How well do first-principles methods describe Li (Im-3m)?

Volume: calculated: PBEsol+D3(BJ) 18.66 Å³/atom; BEEF-vdW 19.68 Å³/atom; vdW-DF2 19.4 Å³/atom; r2SCAN, at 300 K with vibrations 21.93 Å³/atom; r2SCAN 21.04 Å³/atom; PBE+D3 18.96 Å³/atom; PBE 20.29 Å³/atom; rVV10 19.77 Å³/atom; PBE0 20.7 Å³/atom; TPSS 20.6 Å³/atom; vdW-DF-cx 21.12 Å³/atom; PBEsol 20.25 Å³/atom; WC 20.1 Å³/atom; r2SCAN+D4 20.94 Å³/atom | expt.: 21.61 Å³/atom (293 K, diffraction)
Grüneisen parameter at 300 K: calculated: PBEsol 0.786; PET-OMAD-S (machine-learned potential) 0.833; PBE 0.864 | expt.: 0.95 (295 K, from measured thermal expansion and compressibility); 0.878 (295 K, measured P-V-T equation of state); 0.9 (298 K); 0.93 (thermal expansion)
C11: calculated: optB88-vdW 14.9 GPa; PBEsol 14.57 GPa; AM05 12.39 GPa; WC 12.92 GPa; SevenNet-0 (machine-learned potential) 20.18 GPa; BEEF-vdW 17.6 GPa; PET-OMAD-S (machine-learned potential) 13.54 GPa; r2SCAN+D4 14.3 GPa; r2SCAN+D3 15 GPa; r2SCAN 14.3 GPa; RPBE 14.41 GPa; r2SCAN+rVV10 14.4 GPa; PBE 15.04 GPa; LDA 15.96 GPa | expt.: 13.5 GPa (bcc, 298 K); 14 GPa; 13.36 GPa (single crystal, 300 K); 13.42 GPa (bcc, single crystal, 298 K, adiabatic)
Debye temperature: calculated: r2SCAN 349 K | expt.: 344 K (calorimetric, limit T to 0 K); 335 K (bcc, calorimetric, low-temperature limit)
Shear modulus: calculated: LDA 4.25 GPa; PBE 4.34 GPa; PW91 4.21 GPa; r2SCAN 4.31 GPa; SevenNet-0 (machine-learned potential) 5.07 GPa; r2SCAN+rVV10 4.55 GPa; PBEsol 4.18 GPa; BEEF-vdW 5.01 GPa; r2SCAN+D4 4.55 GPa; MACE-MPA-0 (machine-learned potential) 8.56 GPa; r2SCAN+D3 4.6 GPa; AM05 4.15 GPa; r2SCAN+D3(BJ) 4.31 GPa; optB88-vdW 4.65 GPa | expt.: 4.2 GPa (β (bcc, A2))